DFT results

PBE+D3 gives orthorhombic SbF3 in #40 a formation energy from the elements of -2.3 eV/atom. Experiment gives it a formation enthalpy of -915.5 kJ/mol (orthorhombic, 298 K).

PBE predicts that monoclinic H3PO4 in #14 has a unit-cell parameter a of 6.002 Å, a cell length b of 4.835 Å, a unit-cell edge length c of 12.738 Å and a unit-cell angle β of 96.72 degrees.

HSE06 predicts that 3C-SiC has a compression modulus of 233 GPa. When it is measured, the bulk modulus is 220 GPa (β).

r²SCAN+rVV10 gives C15 LuRh2 a magnetic moment per atom of 0.0 μ_B/atom.

revPBE predicts that Ir3Ge7-type Mo3Sb7 has a volume of 23 Å3/atom.

HSEsol gives orthorhombic EuF3 a volume of 12 Å3/atom. Experiment gives it a volume of 12.74 Å³/atom (diffraction).

r²SCAN0, Reuss's bound, as under hydrostatic pressure predicts that mullite-type PbAlO(BO3) has a compression modulus of 86 GPa.

AM05 gives cyanospinel K2Cd(CN)4 a shear modulus of a randomly oriented polycrystal of 3.64 GPa, a tensile modulus (isotropic) of 10.0 GPa, an effective isotropic Poisson ratio of 0.377, an elastic tensor component C11 of 19.5 GPa, an elastic tensor component C12 of 10.7 GPa and an elastic tensor component C13 of 10.7 GPa.